DFT results

With r²SCAN, we obtain for rhombohedral NdOF [R3̄m, rhombohedral] (T/K = 300) a lattice thermal conductivity κ_L of 8.0 W m⁻¹ K⁻¹, a monoisotopic lattice thermal conductivity of 8.1 W m⁻¹ K⁻¹, a phonon thermal conductivity for a grain size of 100 nm of 5.2 W m⁻¹ K⁻¹, a phononic thermal diffusivity of 3.4 mm²/s, a C_V per unit volume of 2.36 MJ/(m³ K) and a heat-capacity-weighted anharmonic phonon linewidth as a percentage of frequency of 2.1.
With r²SCAN, we obtain for the zinc indium aluminum oxide Zn₃InAlO₆ [R3m, rhombohedral] (T/K = 600) an a-axis phonon thermal conductivity κ_ph of 13 W m⁻¹ K⁻¹, a lattice contribution to the b-axis thermal conductivity of 13 W m⁻¹ K⁻¹ and a lattice thermal conductivity along [001] of 6.4 W m⁻¹ K⁻¹.
Calculations on CuAuS [Cmcm] (at 300 K) with r²SCAN yield a lattice thermal conductivity κ_L of 3.0 W m⁻¹ K⁻¹, a monoisotopic lattice thermal conductivity of 3.0 W m⁻¹ K⁻¹, a phonon thermal conductivity for a grain size of 100 nm of 2.3 W m⁻¹ K⁻¹, a phononic thermal diffusivity of 1.6 mm²/s, a C_V per unit volume of 1.85 MJ/(m³ K) and a heat-capacity-weighted anharmonic phonon linewidth as a percentage of frequency of 3.3.
With r²SCAN, we obtain for L10 MnPd [P4/mmm] (at 600 K) (remark: metallic, and in good metals electrons carry most of the heat; by PBEsol, their part is 61 W/(m K) at 300 K; the lattice part leaves out scattering by electrons, so may be too high) a lattice thermal conductivity κ_L of 6.0 W m⁻¹ K⁻¹, a monoisotopic lattice thermal conductivity of 6.1 W m⁻¹ K⁻¹, a phonon thermal conductivity for a grain size of 100 nm of 5.0 W m⁻¹ K⁻¹, a phononic thermal diffusivity of 2.1 mm²/s, a C_V per unit volume of 2.78 MJ/(m³ K) and a heat-capacity-weighted anharmonic phonon linewidth as a percentage of frequency of 1.8.
Calculations on Zn3Ta2O8 [C2/c] (at 600 K) with r²SCAN yield an a-axis phonon thermal conductivity κ_ph of 3.2 W m⁻¹ K⁻¹, a lattice contribution to the b-axis thermal conductivity of 2.8 W m⁻¹ K⁻¹ and a lattice thermal conductivity along [001] of 2.9 W m⁻¹ K⁻¹.
With r2SCAN+rVV10, we obtain for the sodium barium phosphide NaBaP [P6̄2m, hexagonal] (T/K = 600) an a-axis phonon thermal conductivity κ_ph of 1.0 W m⁻¹ K⁻¹, a lattice contribution to the b-axis thermal conductivity of 1.0 W m⁻¹ K⁻¹ and a lattice thermal conductivity along [001] of 1.4 W m⁻¹ K⁻¹.
With r²SCAN, we obtain for the strontium magnesium chromium nitride SrMg₂CrN₄ [Pmn2₁, orthorhombic] (T/K = 600) an a-axis phonon thermal conductivity κ_ph of 4.5 W m⁻¹ K⁻¹, a lattice contribution to the b-axis thermal conductivity of 2.5 W m⁻¹ K⁻¹ and a lattice thermal conductivity along [001] of 3.5 W m⁻¹ K⁻¹.
With r²SCAN, we obtain for Ho3CuSiS7 [P63] (at 300 K) an a-axis phonon thermal conductivity κ_ph of 1.9 W m⁻¹ K⁻¹, a lattice contribution to the b-axis thermal conductivity of 1.9 W m⁻¹ K⁻¹ and a lattice thermal conductivity along [001] of 2.3 W m⁻¹ K⁻¹.
Calculations on the lanthanum ytterbium oxide LaYbO₃ [Pnma, orthorhombic] (T/K = 300) with r²SCAN yield a lattice thermal conductivity κ_L of 2.8 W m⁻¹ K⁻¹, a monoisotopic lattice thermal conductivity of 2.9 W m⁻¹ K⁻¹, a phonon thermal conductivity for a grain size of 100 nm of 2.0 W m⁻¹ K⁻¹, a phononic thermal diffusivity of 1.2 mm²/s, a C_V per unit volume of 2.39 MJ/(m³ K) and a heat-capacity-weighted anharmonic phonon linewidth as a percentage of frequency of 4.0.
With r²SCAN, we obtain for calcium titanate-type Al₂MgO₄ (T/K = 600) a lattice thermal conductivity κ_L of 7.6 W m⁻¹ K⁻¹, a monoisotopic lattice thermal conductivity of 7.6 W m⁻¹ K⁻¹, a phonon thermal conductivity for a grain size of 100 nm of 6.6 W m⁻¹ K⁻¹, a phononic thermal diffusivity of 1.8 mm²/s, a C_V per unit volume of 4.35 MJ/(m³ K) and a heat-capacity-weighted anharmonic phonon linewidth as a percentage of frequency of 3.7.
With r2SCAN+rVV10, we obtain for PaS₂I [Pmmn, orthorhombic] (T/K = 600) a lattice thermal conductivity κ_L of 1.7 W m⁻¹ K⁻¹, a monoisotopic lattice thermal conductivity of 1.7 W m⁻¹ K⁻¹, a phonon thermal conductivity for a grain size of 100 nm of 1.4 W m⁻¹ K⁻¹, a phononic thermal diffusivity of 1.3 mm²/s, a C_V per unit volume of 1.36 MJ/(m³ K) and a heat-capacity-weighted anharmonic phonon linewidth as a percentage of frequency of 2.5.
With r²SCAN, we obtain for IrTaO4 [I41md] (at 300 K) an a-axis phonon thermal conductivity κ_ph of 14 W m⁻¹ K⁻¹, a lattice contribution to the b-axis thermal conductivity of 14 W m⁻¹ K⁻¹ and a lattice thermal conductivity along [001] of 12 W m⁻¹ K⁻¹.
With r²SCAN, we obtain for SrSbAsO₆ [P312, trigonal] (T/K = 600) an a-axis phonon thermal conductivity κ_ph of 5.6 W m⁻¹ K⁻¹, a lattice contribution to the b-axis thermal conductivity of 5.6 W m⁻¹ K⁻¹ and a lattice thermal conductivity along [001] of 2.6 W m⁻¹ K⁻¹.
Calculations on the barium strontium calcium fluoride BaSr₂Ca₂F₁₀ [I4/mmm, tetragonal] (T/K = 300) with r²SCAN yield a lattice thermal conductivity κ_L of 3.6 W m⁻¹ K⁻¹, a monoisotopic lattice thermal conductivity of 3.6 W m⁻¹ K⁻¹, a phonon thermal conductivity for a grain size of 100 nm of 2.9 W m⁻¹ K⁻¹, a phononic thermal diffusivity of 1.5 mm²/s, a C_V per unit volume of 2.38 MJ/(m³ K) and a heat-capacity-weighted anharmonic phonon linewidth as a percentage of frequency of 4.1. As measured, Ca0.4Sr0.4Ba0.2F2 (alloy, Fm-3m) has a thermal conductivity of 1.8 W/(m K) (300 K, absolute steady-state longitudinal heat flow).
Calculations on BiCrO3 [Pnma] (at 300 K) with r2SCAN+U yield a lattice thermal conductivity κ_L of 1.8 W m⁻¹ K⁻¹, a monoisotopic lattice thermal conductivity of 1.8 W m⁻¹ K⁻¹, a phonon thermal conductivity for a grain size of 100 nm of 1.7 W m⁻¹ K⁻¹, a phononic thermal diffusivity of 0.63 mm²/s, a C_V per unit volume of 2.87 MJ/(m³ K) and a heat-capacity-weighted anharmonic phonon linewidth as a percentage of frequency of 5.8.
Calculations on NiBa₂Te₄O₁₀Cl₂ [P1̄, triclinic] (T/K = 600) with r2SCAN+U yield a lattice thermal conductivity κ_L of 1.1 W m⁻¹ K⁻¹, a monoisotopic lattice thermal conductivity of 1.1 W m⁻¹ K⁻¹, a phonon thermal conductivity for a grain size of 100 nm of 0.99 W m⁻¹ K⁻¹, a phononic thermal diffusivity of 0.51 mm²/s, a C_V per unit volume of 2.10 MJ/(m³ K) and a heat-capacity-weighted anharmonic phonon linewidth as a percentage of frequency of 6.9.
With r2SCAN+rVV10, we obtain for GeS [P2₁/m, monoclinic] (T/K = 600) a lattice thermal conductivity κ_L of 2.1 W m⁻¹ K⁻¹, a monoisotopic lattice thermal conductivity of 2.1 W m⁻¹ K⁻¹, a phonon thermal conductivity for a grain size of 100 nm of 1.8 W m⁻¹ K⁻¹, a phononic thermal diffusivity of 1.1 mm²/s, a C_V per unit volume of 1.88 MJ/(m³ K) and a heat-capacity-weighted anharmonic phonon linewidth as a percentage of frequency of 6.7.
With r2SCAN+rVV10, we obtain for the strontium calcium telluride SrCaTe₂ [R3̄m, rhombohedral] (T/K = 600) an a-axis phonon thermal conductivity κ_ph of 3.0 W m⁻¹ K⁻¹, a lattice contribution to the b-axis thermal conductivity of 3.0 W m⁻¹ K⁻¹ and a lattice thermal conductivity along [001] of 3.3 W m⁻¹ K⁻¹.
Calculations on ScGaAl2O6 [C2/c] (at 300 K) with r²SCAN yield a lattice thermal conductivity κ_L of 9.0 W m⁻¹ K⁻¹, a monoisotopic lattice thermal conductivity of 9.0 W m⁻¹ K⁻¹, a phonon thermal conductivity for a grain size of 100 nm of 5.3 W m⁻¹ K⁻¹, a phononic thermal diffusivity of 3.3 mm²/s, a C_V per unit volume of 2.71 MJ/(m³ K) and a heat-capacity-weighted anharmonic phonon linewidth as a percentage of frequency of 1.6.
With r2SCAN+rVV10, we obtain for ZnBa₂SbAs [P2₁/m, monoclinic] (T/K = 300) an a-axis phonon thermal conductivity κ_ph of 0.75 W m⁻¹ K⁻¹, a lattice contribution to the b-axis thermal conductivity of 2.3 W m⁻¹ K⁻¹ and a lattice thermal conductivity along [001] of 0.92 W m⁻¹ K⁻¹.
With r²SCAN, we obtain for Cd₂GeSiP₄ [I4̄, tetragonal] (T/K = 300) an a-axis phonon thermal conductivity κ_ph of 13 W m⁻¹ K⁻¹, a lattice contribution to the b-axis thermal conductivity of 13 W m⁻¹ K⁻¹ and a lattice thermal conductivity along [001] of 12 W m⁻¹ K⁻¹.
Calculations on the strontium zinc zirconium nitride SrZnZr₂N₄ [Cmcm, orthorhombic] (T/K = 300) with r²SCAN yield an a-axis phonon thermal conductivity κ_ph of 4.3 W m⁻¹ K⁻¹, a lattice contribution to the b-axis thermal conductivity of 2.8 W m⁻¹ K⁻¹ and a lattice thermal conductivity along [001] of 2.9 W m⁻¹ K⁻¹.
With r²SCAN, we obtain for the gold indium oxide AuIn₃O₆ [P1̄, triclinic] (T/K = 300) a lattice thermal conductivity κ_L of 7.6 W m⁻¹ K⁻¹, a monoisotopic lattice thermal conductivity of 7.6 W m⁻¹ K⁻¹, a phonon thermal conductivity for a grain size of 100 nm of 4.8 W m⁻¹ K⁻¹, a phononic thermal diffusivity of 2.9 mm²/s, a C_V per unit volume of 2.66 MJ/(m³ K) and a heat-capacity-weighted anharmonic phonon linewidth as a percentage of frequency of 2.5.
Calculations on NiGa2Se4 [P-3m1] (at 600 K) with r2SCAN+rVV10 yield a lattice thermal conductivity κ_L of 4.8 W m⁻¹ K⁻¹, a monoisotopic lattice thermal conductivity of 4.9 W m⁻¹ K⁻¹, a phonon thermal conductivity for a grain size of 100 nm of 3.4 W m⁻¹ K⁻¹, a phononic thermal diffusivity of 2.7 mm²/s, a C_V per unit volume of 1.81 MJ/(m³ K) and a heat-capacity-weighted anharmonic phonon linewidth as a percentage of frequency of 2.2.